Crystal & Symmetry & Case & Method & Average volume per atom [Å3/atom] & observed \\
\hline
α-Sn & Fd-3m & +0.8% uniaxial strain along [001] & PET-OMAD-S (machine-learned potential) & 34.9 & unstrained Sn (Fd-3m): volume 34.19 Å³/atom (diffraction) \\
monoclinic AgAl & Pm, no. 6 & - & GGA-PBEsol & 16.2 & AgAl (R-3m): volume 17.18 Å³/atom (diffraction) \\
tetragonal Ca$_{2}$ZrTiO$_{6}$ & P4/mmm, no. 123 & - & GGA-PBE & 13.0 & - \\
monoclinic NbW$_{3}$S$_{7}$Se & Pm, no. 6 & -2% equibiaxial strain in (001) & GFN1-xTB (tight binding) & 16.5 & - \\
GeBi2S2Te2 & I-4m2 & at 4 GPa & MACE-MPA-0 (machine-learned potential) & 28.1 & - \\
3R-CuRhO$_{2}$ & - & - & SevenNet-0 (machine-learned potential) & 12.2 & volume 11.71 Å³/atom (diffraction) \\
Cu2O & Pn-3m & - & PET-MAD-S 1.6 (machine-learned potential) & 12.7 & volume 12.97 Å³/atom (diffraction) \\
ideal beta-cristobalite GeO2 & Fd-3m & -2% biaxial strain in the (110) plane & GGA-PBEsol & 21.1 & unstrained GeO2 (P42/mnm): volume 9.23 Å³/atom (diffraction) \\
tetragonal Zn$_{3}$SeTe$_{2}$ & I$\bar{4}$m2, no. 119 & - & GGA-PBEsol & 26.0 & - \\
hexagonal Ag$_{4}$In & P$\bar{6}$m2, no. 187 & +3.6% equibiaxial strain in (0001) & SevenNet-l3i5 (machine-learned potential) & 19.9 & - \\
rhombohedral YLuO$_{3}$ & R$\bar{3}$c, no. 167 & - & GGA-PBE & 14.3 & - \\
tetragonal Sc$_{2}$Fe$_{4}$Nb$_{2}$Si$_{7}$ & I4/mmm, no. 139 & - & GGA-PBE & 13.7 & - \\
rhombohedral ordered Sn$_{0.5}$Ge$_{0.5}$ & R$\bar{3}$m, no. 166 & - & PET-MAD-S 1.6 (machine-learned potential) & 29.0 & - \\
tetragonal Ti$_{2}$CuAl & P4/mmm, no. 123 & +1% equibiaxial strain in (001) & PET-OMAD-S (machine-learned potential) & 14.8 & - \\
trigonal AuCuSn$_{2}$ & P$\bar{3}$m1, no. 164 & uniaxially strained by +0.75% along [1$\bar{1}$00] & revPBE+D3(BJ) & 20.1 & - \\
Nb2AlC MAX phase & P63/mmc & at 12 GPa & DFT-LDA & 13.4 & - \\